Simulation summary

Crystal & Symmetry & System & Theory & Remark & Result & experiment \\
\hline
C8H6N2O2Se4 & P-1 & +1.6% biaxial strain in the (100) plane & LDA & - & computed smallest valence-to-conduction band gap at the same k-point 0.683 eV & - \\
K4Zn4As2BiSb & I4mm & - & r2SCAN & - & ρ 4.612 g/cm^3; average nearest-neighbor distance ⟨d$_{NN}$⟩ 2.924 Å; lattice parameter along the a axis 6.365 Å; c 15.97 Å; average Zn-site bond length (4 nearest neighbors) 2.717 Å & - \\
Ba2 Bi1 O6 Os1 & R-3 & - & PBEsol & - & maximum spin magnetic moment on a single atom 1.979 Bohr magnetons & - \\
As1 Au3 Ba6 Sb2 & C2/c & - & optB88-vdW & doubtful: it includes the strain energy of another functional's geometry & energy relative to the ordered Immm structure -0.069 meV per atom & - \\
Al3 Co1 Cu8 Ti4 & P4/mmm & at 8 GPa & HSE06 & doubtful: the cell isn't fully relaxed & computed electronic band gap 0.00 eV & - \\
Co6 Fe5 Mn1 & Cmmm & - & r2SCAN & - & DOS within ~0.4 eV of E$_{F}$ 0.843 states/eV per atom; spin polarization near the Fermi level -64.33 %; maximum spin magnetic moment on a single atom 3.144 Bohr magnetons & - \\
Mn1 Na2 O8 P2 Pb1 & P-3m1 & - & r2SCAN & doubtful & average electron effective mass 1.98 m_e & - \\
Ag2 Al1 Sc4 Tl1 & R-3m & - & PBEsol & - & DOS within ~0.2 eV of E$_{F}$ 0.829 states/eV per atom & - \\
Ba5 Zn6 & P-6m2 & - & HSE06 & - & bulk modulus 21 GPa & - \\
Mo1 O6 Sr3 & C2/m & -2.25% uniaxial strain along [010], other dimensions held & GW (G0W0@r2SCAN) & - & computed smallest valence-to-conduction band gap at the same k-point 4.201 eV & - \\
Al5 Cu1 Ni2 & P2 & - & r2SCAN & - & ρ 4.989 g/cm^3; average nearest-neighbor distance ⟨d$_{NN}$⟩ 2.517 Å; lattice parameter along the a axis 4.552 Å; unit-cell edge length b 5.201 Å; c 4.628 Å; interaxial angle β in the conventional cell 106.4 ° & - \\
Ru4Fe2NiAl7 & C2/m & - & PBEsol & - & ρ 7.188 g/cm^3; average nearest-neighbor distance ⟨d$_{NN}$⟩ 2.504 Å; lattice parameter along the a axis 12.34 Å; unit-cell edge length b 4.163 Å; c 8.810 Å; interaxial angle β in the conventional cell 128.8 ° & - \\
YLuN2 & P-3m1 & - & MS2 & doubtful: it includes the strain energy of another functional's geometry & ΔH$_{f}$ -1.84 eV per atom & - \\
VSnS2Se2 & P-3m1 & - & LDA & - & DOS within ~0.2 eV of E$_{F}$ 0.338 states/eV per atom; spin polarization near the Fermi level 38.06 %; maximum spin magnetic moment on a single atom 0.897 Bohr magnetons & - \\
Ge1 S1 Se1 & P2/m & - & r2SCANh & - & computed smallest valence-to-conduction band gap at the same k-point 0.622 eV & - \\
Se6 Ti2 W1 & P-6m2 & - & TM & doubtful: it includes the strain energy of another functional's geometry & ΔH$_{f}$ -0.88 eV per atom & - \\
A15 Mo$_{3}$Pt & - & - & r2SCAN & - & lattice parameter along the a axis 4.990 Å; ρ 12.91 g/cm^3; average nearest-neighbor distance ⟨d$_{NN}$⟩ 2.569 Å; shortest Pt–neighbor distance in the first coordination shell 2.790 Å; largest Pt–ligand distance in the first coordination shell 2.790 Å & a = 4.987 Å (diffraction) \\
CrMoMn2Rh12 & I4/mmm & - & PET-OMat-S (machine-learned potential) & - & min. optical phonon freq. at Γ (imag. as negative) 92.74 cm⁻¹ & - \\
P1 Se5 Zr4 & C2/m & +1.6% biaxial strain in the (001) plane & r2SCAN & - & lattice parameter along the a axis 16.82 Å; unit-cell edge length b 3.821 Å; c 7.567 Å; ρ 5.532 g/cm^3; average nearest-neighbor distance ⟨d$_{NN}$⟩ 2.660 Å; shortest Se–neighbor distance in the first coordination shell 2.679 Å & - \\
La3 Ni2 S6 & I4/mmm & -1.2% biaxial strain in the (001) plane & r2SCAN & - & relative change in the (001) interplanar spacing 0.747 % & - \\
ordered Mg$_{0.4}$Hg$_{0.2}$Zn$_{0.4}$Te & I-4m2 & - & PBEsol & - & ΔH$_{f}$ -0.50 eV per atom & - \\
auric chloride (AuCl$_{3}$) & P2$_{1}$/c & - & HLE17 & - & average electron effective mass 2.25 m_e & - \\
C$_{6}$H$_{4}$Br$_{2}$O$_{2}$Se & Pc & - & HSE06+D3(BJ) & doubtful & hole conductivity effective mass (directional harmonic mean) 4.893 m_e & - \\
Mo3 O12 Re1 & Im-3m & - & PET-OMat-S (machine-learned potential) & - & min. optical phonon freq. at Γ (imag. as negative) -116.5 cm⁻¹ & - \\
stannite Cu$_{2}$HgSnSe$_{4}$ & - & -2% biaxial strain in the (001) plane & r2SCAN & - & total energy per atom referenced to zero strain 3.990 meV per atom; avg. in-plane stress (+ = tension) -1.250 GPa & - \\
Mo2TiSi2C5 & P3m1 & - & PET-OMat-S (machine-learned potential) & - & bulk modulus 187 GPa & - \\
ordered FrZn$_{0.5}$Cd$_{0.5}$As & P-6m2 & - & PET-MAD-S 1.6 (machine-learned potential) & - & ΔH$_{f}$ -0.48 eV per atom & - \\
manganous sulfide (MnS) & P4$_{2}$/mnm & at 10 GPa & PBEsol & - & maximum spin magnetic moment on a single atom 2.497 Bohr magnetons & MnS (α, Fm-3m) at ambient pressure: ordered moment 5 μB (for Mn, low temperature, neutron diffraction) \\
Ag1 Ba1 Cu1 O4 Sr1 & Pmmm & +2.4% shear strain between [100] and [001] & r2SCAN & - & DOS within ~0.2 eV of E$_{F}$ 0.159 states/eV per atom; total energy per atom referenced to zero strain 1.096 meV per atom; shear stress 0.979 GPa & - \\
ordered Sr$_{0.5}$Ca$_{1.5}$IrAgN & Pmna & - & PBEsol & - & polycrystalline longitudinal sound velocity 4.506 km s⁻¹; aggregate shear-wave velocity V$_{S}$ 2.507 km s⁻¹; Debye temperature derived from elastic moduli 309.0 K & - \\
PbGe3SSe3 & Cm & - & PET-OMat-S (machine-learned potential) & - & Hill shear modulus 16.24 GPa; E$_{Hill}$ 41.49 GPa; Poisson's ratio (Hill) 0.278; polycrystalline longitudinal sound velocity 3.032 km s⁻¹; aggregate shear-wave velocity V$_{S}$ 1.683 km s⁻¹; Debye temperature derived from elastic moduli 190.5 K & - \\
Bi1 Rh1 Se1 & P2$_{1}$3 & - & HSE06 & - & V/N 20.8 Å³/atom & - \\